Calculated properties

crystal	space group	system	functional	remark	result	experiment
HfZr2TiSi4	Pm	+2.4% biaxial strain in the (100) plane, other dimensions held	PBE	-	density of states within about 0.2 eV of the Fermi level 0.275 states/eV per atom	-
Al6C5	C2/m	-	PBEsol	-	volume 10.6 Å³ per atom	-
MgGeN₂	P3m1	uniaxially strained by +1.6% along [0001]	r2SCAN+D3(BJ)	-	energy relative to the unstrained cell 2.465 meV/atom; uniaxial stress, positive in tension 4.320 GPa	-
Fe₁₃Co₃	P4/mmm	-	PBEsol	-	energy of formation -0.01 eV per atom	-
Mn4CoGe3	P-31m	-	PBE	-	net moment 1.53 μB per atom	-
HgO	P3221	-0.75% uniaxial strain along [1-100]	PBE+D3(BJ)	without LO-TO splitting	top optical phonon 552 cm⁻¹	-
LiAsO3	R3m	-	PBE+D3	-	energy of formation -1.19 eV per atom	-
Li₃NbAs₂Cl₂	Fmm2	at a pressure of 3 GPa	revPBE	doubtful	density of states within about 0.2 eV of the Fermi level 0.361 states/eV per atom	-
Pb₅C₃Ge₂	P3m1	at a pressure of 1.5 GPa	rev-vdW-DF2	-	lattice constant a 3.686 Å; lattice constant c 19.36 Å; density 8.874 g/cm³; mean distance to the nearest neighbour 2.470 Å; shortest distance from Pb to its first shell of neighbours 2.273 Å; longest distance from Pb to its first shell of neighbours 2.995 Å	-
Cd₂SO₄	P2/c	-	PBEsol	doubtful: it includes the strain energy of another functional's geometry	energy of formation -1.21 eV per atom	-
Mn₂NiAgSb₂	R3m	-	PBEsol	-	density 7.664 g/cm³; mean distance to the nearest neighbour 2.547 Å; lattice constant a 4.276 Å; lattice constant c 21.34 Å; mean distance from the Ag site to its 8 nearest neighbours 2.713 Å	-
cubic Laves phase YRh₂	-	(001) plane strained biaxially by -2.25%, remaining dimensions unchanged	PBEsol	-	mean distance to the nearest neighbour 2.724 Å; shortest distance from Y to its first shell of neighbours 3.024 Å; longest distance from Y to its first shell of neighbours 3.177 Å	-
CuAgBr2	R3m	-	SevenNet-l3i5 (machine-learned potential)	-	energy of formation -0.36 eV per atom	-
gamma-HMnO2	P21/c	at 8 GPa	PBEsol	-	largest spin moment on one atom 3.364 μB	-
Pt2PdCoSi4	Pm	-	PET-OMat-S (machine-learned potential)	-	volume 14.3 Å³ per atom	-
Pb₂HfSnO₆	P4mm	-	r²SCAN	-	calculated smallest direct gap 3.098 eV	-
Co₂Pt₂PdNi	C2/m	biaxial ε_∥ = +0.5%, (001) plane	PBE	-	density of states within about 0.2 eV of the Fermi level 1.102 states/eV per atom; spin polarisation near the Fermi level -60.37 %; largest spin moment on one atom 1.942 μB; energy relative to the unstrained cell 0.664 meV/atom; mean in-plane stress, positive in tension 1.605 GPa	-
Ge₂CO₆	C222	-	PBEsol	-	mean electron mass 0.48 electron masses	-
InGa2NAs2	P3m1	-	PBEsol	-	energy of formation 0.00 eV per atom	-
GeSi₂N₄	R3m	uniaxially strained by -1.2% along [11̄00]	GFN1-xTB (tight binding)	doubtful	hole mass (harmonic mean over directions) 2.988 m_e	-
Zr₂TiN₃	C2/m	uniaxially strained by -2.4% along [010]	PBE	-	longest distance from N to its first shell of neighbours 2.309 Å; mean transverse strain 0.628 %	-
Ba₂ZrTiO₆	Pmm2	biaxial ε_∥ = +0.5%, (010) plane	rigid-ion Morse (force field)	doubtful	energy relative to the unstrained cell 0.705 meV/atom; mean in-plane stress, positive in tension 1.611 GPa	-
beta-TaNO	P21/c	-0.8% biaxial strain in the (010) plane	PET-OMat-S (machine-learned potential)	-	volume 10.8 Å³ per atom	unstrained TaNO (P21/c): volume = 10.76 Å³/atom (diffraction)
SrAl₂B₂S₇	R32	-	PBEsol	-	volume 26.3 Å³ per atom	-
RbLiTa₂O₆	Fm3̄m	at a pressure of 5 GPa	AM05	-	volume 12.3 Å³ per atom	-
SnGe2O6	C222	-	HSE06@PBE	-	calculated band gap 4.56 eV	-
Al₄C₂Si	R3m	-	PET-MAD-S 1.6 (machine-learned potential)	doubtful: it relaxed to a cell whose proportions differ from the given one's by over 8%	bulk modulus 103 GPa	-
tetragonal SnO	-	+2.4% uniaxial deformation along [001], cell otherwise fixed	PBE+D3(BJ)	-	energy relative to the unstrained cell 0.745 meV/atom; uniaxial stress, positive in tension 0.872 GPa	-
Ti₂NbTa₂C₅	C2/m	biaxial ε_∥ = +1.5%, (100) plane	PBE	-	volume 11.1 Å³ per atom	-
CsCl-type CaHg	Pm3̄m	-	r²SCAN	-	volume 26.6 Å³ per atom	-
Sr₂ZrHfO₆	P4/mcc	-	MACE-MPA-0+D3(BJ) (machine-learned potential)	-	energy of formation -3.56 eV per atom	-
Mn₂Se₃	R3̄c	lattice parameters set to Mn₂S₃ values	HSE06	-	largest spin moment on one atom 3.191 μB	-